Simulation summary

CsCl-type LaAg (#221), (110)-oriented surface, 13.3 Å thin film
functional: WC
N(E) within ~0.2 eV of EF: 1.194 states/eV per atom

InAlS3 (#36)
functional: r2SCAN+rVV10
hole effective mass (harmonic mean over directions): 0.904 m₀

CsRbTl2I4 (#10), lead on the thallium site (site 1 of 2), site fraction 1/8
functional: BEEF-vdW
remark: doubtful: it includes the strain energy of another functional's geometry
ΔE_sub: 1.64 eV

Cu2ZnSiS4 (#31), gallium on the zinc site, site fraction 1/4
functional: DFT-PBEsol
ΔE_sub: 1.40 eV

Cd3HgBeSTe4 (#6)
functional: PET-OMAD-S (machine-learned potential)
average volume per atom: 29.8 Å³/atom

CaHfN2 (#166)
functional: MS0
average volume per atom: 13.0 Å³/atom

ZnHg3S2Se2 (#5)
functional: DFT-PBEsol
average volume per atom: 25.4 Å³/atom

CdIn2GeO6 (#146), neutral hydrogen interstitial, 40-atom simulation cell, with respect to the elemental phases
functional: DFT (r2SCAN)
formation energy E_f: 0.91 eV

wolframite-type ScNbO4 (#13), (110)-oriented surface, 7.3 Å thin film
functional: DFT (LDA)
calculated band-gap energy: 3.02 eV
experiment: ScNbO4 (P2/c): optical gap = 4.8 eV (from a fit with excitons, not a Tauc plot, at room temperature, by diffuse reflectance, on a powder)

Zn2CdHgTeSe3 (#8)
functional: Stillinger-Weber (force field)
bulk modulus B0: 60 GPa

Ta2WN3 (#187)
functional: DFT-PBEsol
N(E) within ~0.4 eV of EF: 0.330 states/eV per atom

CaCu2GeSe4 (#121), (100)-oriented surface, 6.1 Å thin film
functional: DFT (LDA)
ionization potential (IP): 4.81 eV

Al2AsSb (R-3m), (010) surface, 9.5 Å film
functional: DFT-PBEsol
surface formation energy: 0.78 J m-2

Ca4AgCuN2 (Amm2)
functional: DFT (r2SCAN)
E_f: -0.63 eV/atom

In5Se6 (#12), chlorine on the selenium site (site 2 of 2), doped with 5.56% chlorine
functional: HISS
N(E) within ~0.4 eV of EF: 0.154 states/eV per atom

HgZn5SeTe5 (#8)
functional: rMS-RPBEl
calculated widest DOS gap near the Fermi level EF: 0.705 eV
calculated E_LUMO − E_HOMO: 0.705 eV